Pb4SnSe2Te3 (I4mm, tetragonal) | HSE06 | average volume per atom 32.3 Å³/atom
Nb4InGaC2 (P-6m2, hexagonal), under biaxial strain of -2.4% in the (0001) plane, other dimensions fixed | r²SCAN | density of electronic states g(E) within roughly 0.2 eV on either side of the Fermi level 0.411 states/eV per atom | E_strained − E_unstrained 23.19 meV atom⁻¹ | mean in-plane stress σ∥ (positive = tensile) -10.67 GPa
HfCr4Al3 (P4/mmm, tetragonal) | r²SCAN | net magnetization 1.31 μ_B/atom
V2PdSi2 (P4/mbm, tetragonal), -1.5% (001) biaxial strain | MGGAC | density of electronic states g(E) within roughly 0.2 eV on either side of the Fermi level 0.840 states/eV per atom
Ag2HgGeSSe3 (Cm, monoclinic) | HSE06 | a 8.206 Å | unit-cell parameter b 8.308 Å | unit-cell edge length c 7.296 Å | mass density 6.091 g/cm^3 | avg. NN distance rNN 2.416 Å | β angle of the conventional unit cell 123.8 deg
Sn2HfO4 (P42/mbc, tetragonal) | HSE06 | compression modulus 62 GPa
double perovskite Cs2KTbCl6 | PBEsol | average volume per atom 34.3 Å³/atom
Cd2SeTe (Pmn21, orthorhombic) | bond-order (force field) | compression modulus 43 GPa
C24H12 (P21/c), at 2 GPa | HISS | calculated Eg 2.92 eV; vs expt.: C24H12 (P21/c): optical gap 2.8 eV (film, 100 nm, electron energy-loss spectroscopy)
Cd5Mg2Se2Te5 (R3m, rhombohedral) | r²SCAN | direction-averaged hole mass mh (harmonic mean) 0.325 m₀
MgGa2Te4 (I422, tetragonal), P = 4 GPa | LDA | density of electronic states g(E) within roughly 0.2 eV on either side of the Fermi level 0.104 states/eV per atom
Ir3NiSi2 (Fmmm, orthorhombic) | MACE-MPA-0 (machine-learned potential) | shear modulus (VRH average) 80.82 GPa | isotropic Young's modulus in the Voigt–Reuss–Hill (VRH) scheme 214.6 GPa | ω_max(Γ) of the simulation cell 369.2 1/cm | energy relative to the P-4m2 ordering 15.47 meV atom⁻¹ | Poisson's ratio νH in the Hill approximation 0.328 | isotropic aggregate VP 4.883 km/s
rock-salt CdSe, under +1.8% shear between [110] and [001] | AM05 | density of electronic states g(E) within roughly 0.2 eV on either side of the Fermi level 0.323 states/eV per atom | average electron speed at the Fermi level 3.997 10⁵ m/s
NaIn2LaP2 (P-3m1), on the lattice of NaLi2LaP2 | HSE06 | calculated Eg 0.00 eV
TiNb7 (P4/mmm, tetragonal) | PBEsol+DMFT | max. long-lived d moment (PM state) 0.306 μB | largest unscreened (instantaneous) d-shell local moment 1.756 μB | quasiparticle mass renormalization 1.149
ZnHgSSe (P3m1, trigonal) | rVV10+U | average volume per atom 25.1 Å³/atom